| crystal | space group | case | functional | remark | result | measured |
|---|---|---|---|---|---|---|
| B2 PdMn | - | - | r²SCAN | - | DOS within ~0.4 eV of EF 0.468 states/eV per atom; largest local spin magnetic moment μ_spin 4.177 μB | PdMn (CuAuI type, P4/mmm): ordered moment 4.4 μB (for Mn, 298 K, neutron diffraction) |
| Ni4Pt2Si3 | #38 | - | GGA-PBE | - | DOS within ~0.4 eV of EF 0.268 states/eV per atom | - |
| Ti | Fm-3m | - | RPBE | - | DOS within ~0.4 eV of EF 1.747 states/eV per atom | - |
| TiIrO4 | #65 | - | PW91 | - | DOS within ~0.4 eV of EF 0.346 states/eV per atom | - |
| antifluorite diiridium phosphide | - | P-site As, 1 of 8 replaced | RPBE | - | DOS within ~0.4 eV of EF 0.341 states/eV per atom | - |
| niobium pyrophosphate | #205 | Nb-site vanadium, 1 of 4 replaced | GGA-PBEsol | doubtful | DOS within ~0.4 eV of EF 0.379 states/eV per atom; spin polarisation near the Fermi level 19.91 %; largest local spin magnetic moment μ_spin 2.047 μB | - |
| hcp ruthenium | - | substitutional Co impurity, x_Co = 2.78% | DFT-LDA | doubtful: the k-mesh, or the interpolation on it, may be too coarse | DOS within ~0.4 eV of EF 0.839 states/eV per atom | - |
| CrSi | P213 | neutral H interstitial, 32-atom cell | GGA-PBEsol | - | DOS within ~0.4 eV of EF 0.956 states/eV per atom; spin polarisation near the Fermi level 2.94 %; largest local spin magnetic moment μ_spin 0.130 μB | - |
| ordered Ta0.5Nb0.5P | #44 | - | r²SCAN | - | DOS within ~0.4 eV of EF 0.233 states/eV per atom | - |
| AlBNSb | #156 | - | GGA-PBEsol | - | DOS within ~0.4 eV of EF 0.132 states/eV per atom | - |
| TaWMoS6 | #156 | S-site Te (site 4 of 6), 1 of 24 replaced | DFT-LDA | - | DOS within ~0.4 eV of EF 0.247 states/eV per atom | - |
| Ca3Au3PSb2 | #174 | - | r²SCAN | - | DOS within ~0.4 eV of EF 0.114 states/eV per atom | - |
| Th2Ni17 | P63/mmc | neutral Th vacancy (20-fold site), 38-atom cell | r²SCAN | - | DOS within ~0.4 eV of EF 1.096 states/eV per atom; spin polarisation near the Fermi level -67.22 %; cell spin magnetic moment 18.21 μB; largest local spin magnetic moment μ_spin 0.874 μB | - |
| MoPt2Si3 | #26 | Pt-site Pd (5-fold site), x_Pd = 25% | vdW-DF | - | DOS within ~0.4 eV of EF 0.218 states/eV per atom | - |
| NiCuAl | #107 | Al-site In, 1 of 9 replaced | GGA-PBEsol | - | DOS within ~0.4 eV of EF 0.438 states/eV per atom | - |
| cubic strontium ferrate(IV) | - | - | DFT-LDA | - | DOS within ~0.4 eV of EF 0.250 states/eV per atom; spin polarisation near the Fermi level -30.16 %; largest local spin magnetic moment μ_spin 2.680 μB | ordered moment 2.96 μB (for Fe, at 2 K, by neutron diffraction, on a single crystal) |
| CoWMo2Si8 | Immm | - | r²SCAN | - | DOS within ~0.4 eV of EF 0.278 states/eV per atom | - |
| ordered Si0.375Ge0.625 | #1 | - | DFT-LDA | - | DOS within ~0.4 eV of EF 0.152 states/eV per atom; mixing energy relative to Si and Ge in the Ia-3 structure 15.89 meV/atom | - |
| TiNbRu4Al2 | #166 | Nb-site Hf, 1 of 4 replaced | GGA-PBE | doubtful | DOS within ~0.4 eV of EF 0.548 states/eV per atom | - |
| InGaNAs | #156 | As-site S, x_S = 25% | GGA-PBE | - | DOS within ~0.4 eV of EF 0.254 states/eV per atom | - |
| Ni5AuZn6 | #47 | - | GGA-PBE | - | DOS within ~0.4 eV of EF 0.352 states/eV per atom | - |
| diplatinum silicide | #139 | - | GGA-PBE | - | DOS within ~0.4 eV of EF 0.281 states/eV per atom | - |
| Ca2Mg2CdCuS6 | P31m | - | r²SCAN+D4 | doubtful | DOS within ~0.4 eV of EF 0.326 states/eV per atom | - |
| IrSn2 | #225 | - | DFT-LDA | - | DOS within ~0.4 eV of EF 0.418 states/eV per atom | - |